Computed values

With r2SCAN, we obtain for Au2InGaO4 in C2/m, #12 (-3% strain along [001], no Poisson relaxation) a calculated bandgap of 0.17 eV. With r2SCAN, we obtain for Ag2SeBr6 in Fm-3m an atomic volume of 28.4 Å³/atom. With LDA, we obtain for VSn2Se6 in P-3m1, #164 (under +2.25% shear between [11-20] and [0001]) a density of states within about 0.2 eV of the Fermi energy of 0.392 states/eV per atom, an electron spin polarization in an energy window around EF of 69.41 % and a maximum spin magnetic moment on a single atom of 1.514 μ_B. Calculations on palladium(II) sulfide (PdS) in P63/mmc, #194 with MACE-MPA-0 (machine-learned potential) yield an atomic volume of 16.7 Å³/atom. In experiments on PdS (P42/m), the volume is 17.07 Å³/atom (diffraction).